When coesite (SiO2) (C2/c) (temperature: 300) is calculated with r2SCAN, the c-axis lattice thermal conductivity at room temperature from the Boltzmann transport equation with r2SCAN is 10.35 W/(m·K). Experimentally, SiO2 (quartz, P3121) has a thermal conductivity of 12.6 W/(m K) (single crystal, along c, 298 K).
When Au₄WO₅ (I4) (temperature: 600, bands: hse06, carriers: holes, doping: 19) is calculated with perturbation theory (r2SCAN+U), the electronic dielectric constant supplied to AMSET is 7.8.
We ran r2SCANh on ZnTiMoO₆ (R3) and found that its theoretical minimum vertical gap between the valence and conduction bands is 4.22 eV and its D_calc is 4.84 g/cm3.
When K2Cd2(SO4)3 (P213) is calculated with HSE06, the theoretical minimum vertical gap between the valence and conduction bands is 5.85 eV, the theoretical Eg (with SOC) is 5.84 eV, the D_calc is 3.49 g/cm3 and the energy relative to competing phases is 5 meV atom⁻¹. Measurements on K2Cd2(SO4)3 (orthorhombic, P212121) find a density of 3.7 g/cm³ (single crystal).
When ordered Hf₀.₅Zr₀.₅O₂ (P4̄m2) is calculated with r2SCAN, the mean atomic volume is 11.2 Å³ per atom.
When HfTa9Nb2C6 (P31m) is calculated with r2SCAN, the shear elastic modulus is 142 GPa and the E-modulus is 359 GPa.
We ran r2SCAN with the gap of HSE06, with independent particles on Hf₃CoRh₂Bi₃ (Imm2) and found that its imaginary part of the film's refractive index at 365 nm is 2.69 and its real part of the film's complex refractive index at 365 nm is 4.14.
When Cs4Pb3Sn (P-43n) (temperature: 300) is calculated with r2SCAN, the c-axis lattice thermal conductivity at room temperature from the Boltzmann transport equation with r2SCAN is 0.19 W/(m·K).
When chalcopyrite CuGaS2 (I-42d) is calculated with r2SCAN, the mean atomic volume is 18.6 Å³ per atom. In the lab, it shows a volume of 18.72 Å³/atom (diffraction).
When the (0001) face of ZnNi₃O₇ (R3̄) (no spin) is calculated with r2SCAN, the ionization energy is 7.56 eV.
When ordered W₀.₅Mo₀.₅O₃ (Pc) is calculated with r2SCAN, the ΔEf is -2.19 eV atom⁻¹.
We ran r2SCAN on BaRhSiH (P4/nmm) and found that its ΔEf is -0.80 eV atom⁻¹.
We ran r2SCAN+rVV10 on ordered Ga₀.₅Al₀.₅N (Pmn2₁) and found that its energy relative to competing phases is 16 meV atom⁻¹ and its cohesive energy of the solid is 5.27 eV atom⁻¹.
We ran r2SCANh on Ca₂RhVO₆ (P2₁/c) and found that its static relative permittivity is 58.7.
When W7N (I4/m) is calculated with r2SCAN, the shear elastic modulus is 138 GPa and the E-modulus is 359 GPa.
When AlSnGeSb (R3m) (temperature: 300) is calculated with Boltzmann equation in r2SCAN+rVV10, the direction-averaged lattice thermal conductivity κL at room temperature from dispersion-corrected r2SCAN is 25.8 W/(m·K), the worst-direction phonon thermal conductivity kph at room temperature (Boltzmann transport, r2SCAN) is 21.14 W/(m·K), the ratio of κL in the most conductive direction to that in the least conductive at room temperature (Boltzmann transport, r²SCAN) is 1.33, the r2SCAN Boltzmann-equation mean phonon linewidth relative to frequency at room temperature is 0.40 % and the fractional contribution of intermode tunnelling to κph at room temperature from the phonon Boltzmann equation in r2SCAN is 0.18 %.